LaZr2Pb (space group Cmcm), lattice fixed to that of LaZr2Sn | r²SCAN+SOC | density of states within about 0.2 eV of the Fermi level: 0.880 states/eV per atom
C15 ZrFe2 (space group Fd-3m), -1.5% biaxial strain in the (001) plane, other dimensions held | r²SCAN | density of states within about 0.2 eV of the Fermi level: 0.523 states/eV per atom | spin polarisation near the Fermi level: -3.22 % | largest spin moment on one atom: 2.167 μB; vs experimental value: ZrFe2 (Fd-3m): ordered moment 2.11 μB (for Fe, leaving out a diffuse negative magnetisation, at 4.2 K, by polarised neutron diffraction, on a single crystal)
NbNiSi3 (space group Cmmm), -1.6% uniaxial strain along [001] | vdW-DF3-opt2 | density of states within about 0.2 eV of the Fermi level: 0.516 states/eV per atom
InGaAsSb (space group P4/mmm), at 1.5 GPa | r²SCAN+rVV10 | density of states within about 0.2 eV of the Fermi level: 0.520 states/eV per atom | mean Fermi velocity: 8.442 10⁵ m/s